WC gives a nanosheet of vanadium ditelluride a spin polarisation near the Fermi level of -22.77 %.
PW91 predicts that Fe₂Pt₃ in R-3m, rhombohedral ((11-20)-layered antiferromagnetic order) has an electronic density of states near the Fermi level (within about 0.4 eV) of 1.171 states/eV per atom and a largest on-site spin moment of 2.193 μB.
Experiment gives MgGeN2 (Pna21) a band gap of 4.28 eV (film, optical transmittance). DFT-LDA predicts that magnesium germanium nitride in P3m1, trigonal (remark: doubtful: the gap is so narrow that the bands may be crossed or inverted) has a computed minimum direct band gap of 0.062 eV.
GGA-PBE gives O₈Si₃Ti in Cmmm, orthorhombic a mass density of 3.378 g/cm³, a mean nearest-neighbour distance of 1.742 Å, a lattice parameter along the a axis of 5.312 Å, a cell parameter along the b axis of 10.20 Å, a unit-cell parameter c of 4.720 Å and a mean bond length between the Si site and its 8 nearest neighbours of 2.216 Å.